First-principles data

Within DFT (PBE), TiSi₂ [#225] is found to have a volume per atom of 17.7 Å³ per atom. When TiSi2 (Fddd) is measured, the volume is 14.14 Å³/atom (diffraction). Within HSE06@PBE, HfZrS₄ [#164] (-2.4% uniaxial deformation along [1-100]) is found to have a theoretical minimum direct energy gap of 2.508 eV. CdCuS₂ [#156] was studied in PBE+D3, where its average DOS within approximately ±0.2 eV of the Fermi level equals 0.540 states/eV per atom and its ⟨v_F⟩ equals 3.600 10⁵ m/s. ScGeBi3S7 [P3m1] was studied in DFT (LDA) (remark: doubtful: it includes the strain energy of another functional's geometry), where its ΔH_f equals -0.73 eV atom⁻¹.